{"compound": "ordered In0.5Ga0.5N", "space_group": "#156", "system": "Si_{In} defect (site 2 of 4), Si doping level: 25%", "method": "DFT (PBEsol)", "lattice parameter a [Å]": 3.288, "lattice parameter c [Å]": 21.76, "doped-site bond distance d_avg, averaged over the 4 nearest neighbours [Å]": 1.906, "volume change per atom [%]": -4.975}
{"compound": "Mg2SiO4", "space_group": "Fd-3m", "experiment": "a = 8.065 Å (γ, spinel type (ringwoodite), single crystal)", "method": "DFT (PBEsol)", "lattice parameter a [Å]": 8.077}
{"compound": "low quartz (SiO2)", "system": "B_{Si} defect, B doping level: 11.1%", "method": "DFT (PBEsol)", "lattice parameter a [Å]": 4.918, "lattice parameter c [Å]": 5.369, "doped-site bond distance d_avg, averaged over the 4 nearest neighbours [Å]": 1.465, "volume change per atom [%]": -3.743}
{"compound": "SnCuInAg", "space_group": "#31", "method": "DFT (PBEsol)", "lattice parameter a [Å]": 4.105, "b [Å]": 5.341, "lattice parameter c [Å]": 7.225, "density ρ [g/cm^3]": 8.490, "mean nearest-neighbour (NN) spacing [Å]": 2.694, "shortest nearest-neighbor distance [Å]": 2.671}
{"compound": "LiCaSb", "space_group": "P4/nmm", "system": "under +1% of biaxial strain in the (001) plane (on the ordered crystal's own axes)", "method": "DFT (PBEsol)", "lattice parameter a [Å]": 4.525, "lattice parameter c [Å]": 7.200}
{"compound": "LiNbN2", "space_group": "R-3m", "method": "DFT (PBEsol)", "lattice parameter a [Å]": 3.066, "lattice parameter c [Å]": 15.02, "density ρ [g/cm^3]": 5.209, "mean nearest-neighbour (NN) spacing [Å]": 2.129, "mean separation ⟨d⟩ between lithium and its 6 closest neighbors [Å]": 2.255}
{"compound": "hexagonal diamond (C)", "experiment": "a = 2.518, c = 4.178 Å (polycrystal, XRD); C (hexagonal, P63/mmc): density = 2.25 g/cm³ (293 K)", "method": "DFT (PBE)", "lattice parameter a [Å]": 2.513, "lattice parameter c [Å]": 4.182, "density ρ [g/cm^3]": 3.488, "mean nearest-neighbour (NN) spacing [Å]": 1.543, "smallest separation between two non-hydrogen atoms [Å]": 1.543}
{"compound": "ordered Hf0.5Zr0.5TaSe4", "space_group": "#10", "system": "As_{Se} defect (next to 2 Hf and 1 Ta), As doping level: 12.5%", "method": "r2SCAN+D3(BJ)", "lattice parameter a [Å]": 6.310, "b [Å]": 3.615, "lattice parameter c [Å]": 12.33, "doped-site bond distance d_avg, averaged over the 3 nearest neighbours [Å]": 2.607, "volume change per atom [%]": -0.200}
{"compound": "WNbS4", "space_group": "#1", "method": "PBE+D3(BJ)", "lattice parameter a [Å]": 3.230, "b [Å]": 5.606, "lattice parameter c [Å]": 6.167, "density ρ [g/cm^3]": 6.319, "mean nearest-neighbour (NN) spacing [Å]": 2.417, "mean separation ⟨d⟩ between niobium and its 6 closest neighbors [Å]": 2.449}
{"compound": "CSi3", "space_group": "P3m1", "method": "r2SCAN meta-GGA", "lattice parameter a [Å]": 3.405, "lattice parameter c [Å]": 5.863, "density ρ [g/cm^3]": 2.715, "mean nearest-neighbour (NN) spacing [Å]": 2.027, "shortest nearest-neighbor distance [Å]": 1.919}
{"compound": "AlBNSb", "space_group": "#160", "system": "Zn_{Al} defect, Zn doping level: 25%", "method": "r2SCAN meta-GGA", "lattice parameter a [Å]": 3.409, "lattice parameter c [Å]": 17.46, "doped-site bond distance d_avg, averaged over the 3 nearest neighbours [Å]": 2.163, "volume change per atom [%]": 0.721}
{"compound": "ordered Hf1.5Zr0.5CN", "space_group": "#25", "method": "r2SCAN meta-GGA", "lattice parameter a [Å]": 3.250, "b [Å]": 4.580, "lattice parameter c [Å]": 6.522}
{"compound": "AlBN2", "system": "C_{N} defect (next to 2 B) in a sheet, site fraction 1/16", "method": "DFT (PBE)", "lattice parameter a [Å]": 2.789, "b [Å]": 5.020, "vertical height h between the lowest and highest atoms [Å]": 0.000, "doped-site bond distance d_avg, averaged over the 2 nearest neighbours [Å]": 1.643, "relative change in area per atom [%]": 1.007}
{"compound": "anti-CdI2-type Ag2F", "system": "Na_{Ag} defect, Na doping level: 25%", "method": "r2SCAN meta-GGA", "lattice parameter a [Å]": 3.037, "lattice parameter c [Å]": 5.712, "doped-site bond distance d_avg, averaged over the 3 nearest neighbours [Å]": 2.130, "volume change per atom [%]": 2.576}
{"compound": "Al5CoMoTi", "space_group": "#123", "system": "Sc_{Mo} defect, site fraction 1/4", "method": "DFT (PBE)", "remark": "doubtful", "lattice parameter a [Å]": 3.811, "lattice parameter c [Å]": 8.394, "doped-site bond distance d_avg, averaged over the 12 nearest neighbours [Å]": 2.924, "volume change per atom [%]": 3.572}
{"compound": "CaCu5-type LaNi5", "space_group": "P6/mmm", "experiment": "a = 5.016, c = 3.983 Å (CaCu5 type, powder, refined composition La0.98Ni5.03, neutron diffraction), density = 8.3 g/cm³ (298 K, as-cast)", "method": "DFT (PBEsol)", "lattice parameter a [Å]": 4.921, "lattice parameter c [Å]": 3.923, "density ρ [g/cm^3]": 8.725, "mean nearest-neighbour (NN) spacing [Å]": 2.492, "mean separation ⟨d⟩ between nickel and its 6 closest neighbors [Å]": 2.430}